| Crystal | Space group | System | observed | Theory | Remark | Result |
|---|---|---|---|---|---|---|
| Cu1 Ga1 O6 Sn2 | R3, no. 146 | - | - | vdW-DF-cx | doubtful: the average over energy may be far from the value at the Fermi level itself, and can even change the other way | DOS near E_F (about ±0.2 eV) 0.754 states/eV per atom |
| As1 Bi1 Cd1 Sn1 | I2₁2₁2₁, no. 24 | - | - | PBEsol | - | bulk modulus B 42 GPa |
| B4 In1 N3 P2 | Imm2, no. 44 | - | - | optB88-vdW | - | theoretical bandgap energy 1.29 eV |
| Ca1 Cu2 Ga2 La1 | P-3m1, no. 164 | - | - | PBEsol | - | out-of-plane (c-axis) ρλ product 14.47 10⁻¹⁶ Ω m² |
| Ga1 Mn1 Pt2 | Fm-3m, no. 225 | - | - | rSCAN | doubtful: it includes the strain energy of another functional's geometry | formation energy -0.65 eV per atom |
| BaPbF6 | R-3m | on the lattice of BaMoF6 | - | r2SCAN | - | lowest optical phonon frequency at Γ (imaginary shown as negative) -88.59 cm-1 |
| S1 Se1 Sn4 Te2 | R-3m, no. 166 | at 1.5 GPa | - | LDA | - | atomic volume 27.0 A^3/atom |
| H6 Hf1 K2 | P-62m, no. 189 | +1.5% biaxial strain in the (0001) plane, other dimensions held | - | PBEsol | - | static dielectric constant ε_0 7.4 |
| Ru2PdAl3 | Cmmm | - | - | PBEsol | - | theoretical bandgap energy 0.00 eV |
| Ag1 In2 Li1 Se4 | I-4, no. 82 | - | - | PET-OMat-S (machine-learned potential) | - | modulus of rigidity (Hill average) 13.89 GPa; polycrystalline Young's modulus (Hill) 36.87 GPa; elastic stiffness constant C11 46.41 GPa; elastic stiffness constant C12 29.40 GPa; elastic stiffness constant C13 30.44 GPa; elastic stiffness constant C33 47.91 GPa |
| Ga2 Se2 Te1 | I4₁md, no. 109 | - | volume = 28.26 Å³/atom (diffraction) | LDA | - | atomic volume 27.4 A^3/atom |
| Cu4 O4 S1 Se3 Y4 | P4mm, no. 99 | - | - | optB86b-vdW | doubtful: it includes the strain energy of another functional's geometry | formation energy -2.13 eV per atom |
| S1 Te4 Zn5 | R3m, no. 160 | +2.25% shear strain between [11-20] and [0001] | - | r2SCAN | - | ΔE vs. the undeformed cell 0.968 meV atom⁻¹; shear stress σ_s 0.516 GPa |
| Zr2N2S | I4/mmm | - | - | HSE06 | without LO-TO splitting | ω_max(Γ) 634 cm-1 |
| Al1 As1 In3 P2 Sb1 | P1, no. 1 | -1% uniaxial strain along [010] | - | HSE06 | without LO-TO splitting | ω_max(Γ) 409 cm-1 |
| As2 Mg2 Na1 Rb1 | P4mm, no. 99 | - | - | PBEsol | doubtful | ε_∞ (isotropic average) 8.017; long-wavelength index of refraction (isotropic average) 2.832 |